Within r²SCANh, Ga$_8$Cd$_{16}$Ag$_7$KS$_{32}$ [Cm] (nonmagnetic calculation) is found to have a volume per atom of 23.7 Å³/atom. Within r2SCAN, Au2RhIn [P4mm] is found to have a volume per atom of 17.3 Å³/atom. La$_4$S$_3$I [P6$_3$/mmc] was studied in r2SCAN, where its volume per atom equals 27.7 Å³/atom. CoCu$_2$Sr$_2$O$_2$S$_2$ [I4/mmm] was studied in r2SCAN, where its volume per atom equals 15.7 Å³/atom. Experimentally, CoCu2Sr2O2S2 (I4/mmm) has a volume of 15.68 Å³/atom (diffraction). Within r²SCAN+rVV10, SnCaF$_6$ [Fm$\bar{3}$m] is found to have a volume per atom of 18.5 Å³/atom. Within r2SCAN, PrAuAl$_2$ [R$\bar{3}$m] is found to have a volume per atom of 20.5 Å³/atom. Within r2SCAN, Be$_4$TcNb [F$\bar{4}$3m] is found to have a volume per atom of 10.5 Å³/atom. Within r2SCAN, Cd$_3$Au$_2$ [R$\bar{3}$m] is found to have a volume per atom of 19.4 Å³/atom. Within r2SCAN, IrFe$_3$Sc$_2$ [P6$_3$/mmc] is found to have a volume per atom of 15.2 Å³/atom. Cu$_2$GeTe$_2$Se [Cmc2$_1$] was studied in r²SCAN+rVV10, where its volume per atom equals 24.6 Å³/atom. 1T-CrSe$_2$ was studied in r²SCAN+U+rVV10, where its volume per atom equals 20.5 Å³/atom. Mo$_3$NaS$_3$ [P6$_3$/m] was studied in r2SCAN, where its volume per atom equals 19.5 Å³/atom. Pb16O15Te [Cm] was studied in HSE06+D3, where its volume per atom equals 20.0 Å³/atom. K$_2$As [R$\bar{3}$m] was studied in r²SCAN+rVV10, where its volume per atom equals 32.9 Å³/atom. Sc2Ru12P7 [P-6] was studied in r2SCAN, where its volume per atom equals 13.8 Å³/atom. In$_3$Zr$_{10}$Sb$_3$ [P$\bar{6}$2m] was studied in r²SCAN+rVV10, where its volume per atom equals 22.4 Å³/atom. Ni$_2$DyAs$_2$ [I4/mmm] was studied in PBEsol, where its volume per atom equals 15.5 Å³/atom. Within r2SCAN, Hf$_5$ScN$_3$ [C2/m] is found to have a volume per atom of 15.4 Å³/atom. Ba$_2$NbO$_9$P$_2$F [P2$_1$] was studied in r2SCAN, where its volume per atom equals 15.4 Å³/atom. Within r2SCAN, ZrGa2Al2C4 [P-3m1] is found to have a volume per atom of 12.2 Å³/atom. Mo$_8$SnZr$_7$O$_{32}$ [I$\bar{4}$] was studied in r²SCAN+U, where its volume per atom equals 10.6 Å³/atom. B1 CaTe was studied in r2SCAN, where its volume per atom equals 32.5 Å³/atom. Experiment gives it a volume of 31.93 Å³/atom (diffraction). HoNiGa$_2$ [Cmcm] was studied in r2SCAN, where its volume per atom equals 16.8 Å³/atom. Within r²SCAN+rVV10, SnCsSe$_3$ [P$\bar{1}$] is found to have a volume per atom of 32.4 Å³/atom.